magnesium selenide (No. 140) by HSE -> calculated band gap 3.0 eV; vs measured: MgSe (zinc blende, F-43m): band gap 4.05 eV (300 K)
Pt₇Al₃O₆ (No. 164) by r²SCAN (remark: the magnetic order is undecided) -> maximum local magnetic moment 0.31 μB, saturation magnetization 0.05 T, spin polarization ratio at the Fermi energy (absolute value) 21 %, energetic preference for ferromagnetism over the lowest-lying alternative ordering 0.0 meV per magnetic atom
Hf₂V₂Zn₃ (No. 191) by r²SCAN -> maximum local magnetic moment 1.42 μB, saturation magnetization 0.00 T, spin polarization ratio at the Fermi energy (absolute value) 0.00 %, energetic preference for ferromagnetism over the lowest-lying alternative ordering -122.2 meV per magnetic atom
tantalum dinitride (No. 187) by r²SCAN -> theoretical density 11.02 g cm⁻³, formation energy ΔEcp relative to the most competing phases 563 meV/atom, total density of states (TDOS) at EF 0.03 per eV per atom
tetragonal iron(II) sulfide by r²SCAN -> bulk elastic modulus 23 GPa; vs measured: FeS (P-62c): bulk modulus 73 GPa (300 K, compression data)
HfMn₄Si₃ (No. 63) by r²SCAN -> ΔHf -0.5 eV/atom
Th₂IrS (No. 141) by r²SCAN -> mean atomic volume 25 Å3/atom
CuFeSeS (No. 24) by r²SCAN+rVV10 -> magnetic moment 0.0 μ_B/atom